Calculations on MgRuO4 (Pnc2, No. 30) (+1.6% biaxial strain in the (001) plane, other dimensions held) with HSE06 (remark: doubtful: it relaxed to a cell whose proportions differ from the given one's by over 8%) yield a computed E_gap of 0.9 eV. Calculations on ZrIr2 (Cmmm) with r²SCAN yield a computed E_gap of 0.0 eV. When ZrIr2 (Laves, Fd-3m) is measured, the band gap is 0 eV (a metal, no gap). With HISS+SOC, we obtain for TiTaNb2 (F-43m, No. 216) a computed E_gap of 0.0 eV. With HSE06, we obtain for MgAgCl3 (R-3, No. 148) a computed E_gap of 4.4 eV. Calculations on zinc-blende gallium monoarsenide (F-43m, No. 216) (+3% uniaxial strain along [001]) with MN15-L yield a computed E_gap of 1.4 eV. In the lab, unstrained GaAs (cubic, F-43m) shows a band gap of 1.4 eV (298 K). With LDA, we obtain for Rb2CsNbO4 (I-42m) a computed E_gap of 3.3 eV. With GGA-PBEsol, we obtain for lanthanum indium oxide (P6_3/mmc, No. 194) (+2.4% biaxial strain in the (0001) plane, other dimensions held) a computed E_gap of 2.1 eV. With HSE06, we obtain for anatase titanium(IV) oxide (+1.6% uniaxial strain along [001]) a computed E_gap of 3.8 eV. When unstrained TiO2 (anatase, I41/amd) is measured, the band gap is 3.2 eV. Calculations on ullmannite-type IrSbSe (P213) with r²SCAN yield a computed E_gap of 1.5 eV. With GW (G0W0 from r2SCAN), we obtain for CuIrS2 (P2_1/m, No. 11) a computed E_gap of 1.6 eV. Calculations on stannite Ag2CdSnSe4 with B1WC yield a computed E_gap of 0.7 eV. With r²SCAN, we obtain for AuIrS2 (R-3m, No. 166) (+1% uniaxial strain along [0001]) a computed E_gap of 1.2 eV. Calculations on WMo2Se2Te4 (P-6m2) with HSE06 yield a computed E_gap of 0.9 eV. Calculations on Te2O2I7Br (P1, No. 1) with sX-LDA yield a computed E_gap of 2.1 eV. With GW (G0W0 from PBE), we obtain for InAlN2 (R3m, No. 160) (+3% biaxial strain in the (10-10) plane, other dimensions held) a computed E_gap of 1.3 eV. In the lab, Al0.5In0.5N (alloy, wurtzite, P63mc) shows an optical gap of 2.56 eV (film, sputtered on sapphire, degenerate n-type 10^20-10^21 cm-3, Burstein-Moss shifted). Calculations on YInS2 (R-3m, No. 166) with HSE06 yield a computed E_gap of 1.6 eV.